Calculated properties

Q: What does DFT (r2SCAN) give for LaSnScTiO6 [F-43m, #216] (remark: doubtful)?
A: The hole mass (harmonic mean over directions) is 0.898 m_e.

Q: What does DFT-PBE give for marcasite-type FeSe2 [Pnnm] (remark: doubtful)?
A: The volume is 16.6 Å³ per atom.
Experimentally, FeSe2 (Pnnm) has a volume of 16.52 Å³/atom (198 K, diffraction).

Task: estimate the DFT-PBEsol result for Fe2Co3Ni3 [R-3m, #166].
Answer: density of states within about 0.2 eV of the Fermi level 1.425 states/eV per atom, spin polarisation near the Fermi level -77.26 % and largest spin moment on one atom 2.615 μB

Q: What does DFT-PBE give for Si2Bi2O [I4/mmm, #139] (at a pressure of 1 GPa)?
A: The volume is 29.9 Å³ per atom.

Task: estimate the PBE+U result for Gd3TaO7 [C2221].
Answer: formation energy -3.79 eV per atom

Task: estimate the DFT-PBEsol result for Ti2HfCN2 [I4mm, #107] ((001) biaxial strain, ε = -2.4%).
Answer: volume 9.9 Å³ per atom

Task: estimate the PBE+D3(BJ) result for strontiofluorite (strontium fluoride) (+1.5% (001) biaxial strain, out-of-plane dimension fixed).
Answer: mean electron effective mass 0.52 electron masses

Task: estimate the PET-MAD-S 1.6 (machine-learned potential) result for MgAl [P4/mmm, #123].
Answer: lowest optical phonon at the zone centre (negative if imaginary) 210.7 cm⁻¹